lead lanthanum telluride (Pb3LaTe4) in No. 221
functional: r²SCAN+rVV10
V/N: 34.7 Å³/atom

potassium titanium nickel telluride (KTiNi5Te2) in No. 123
functional: r²SCAN+rVV10
V/N: 17.5 Å³/atom

LiYZn2 in Fm-3m
functional: DFT-PBEsol
V/N: 18.3 Å³/atom

strontium platinum hydride (Sr2PtH6) in No. 225
functional: DFT (r2SCAN)
V/N: 12.5 Å³/atom

lithium scandium beryllium silicide (Li2ScBe3Si3) in No. 187
functional: DFT (r2SCAN)
V/N: 13.4 Å³/atom

MgHg3 intermetallic in No. 221
functional: DFT (r2SCAN)
V/N: 22.3 Å³/atom

T′-La2O4Pd
functional: DFT (r2SCAN)
V/N: 14.8 Å³/atom
measured: volume = 14.82 Å³/atom (diffraction)

SrLaPt2Sb2 in P-3m1
functional: DFT (r2SCAN)
V/N: 26.5 Å³/atom

cubic perovskite cesium calcium bromide in No. 221
functional: r²SCAN+D3
V/N: 36.5 Å³/atom

F4HN in No. 4
functional: rev-vdW-DF2
V/N: 13.7 Å³/atom

Pb3TiO6 in P4bm
functional: DFT (r2SCAN)
V/N: 14.9 Å³/atom

Sr3Ir(CN)3 in P63/m
functional: DFT (r2SCAN)
V/N: 18.5 Å³/atom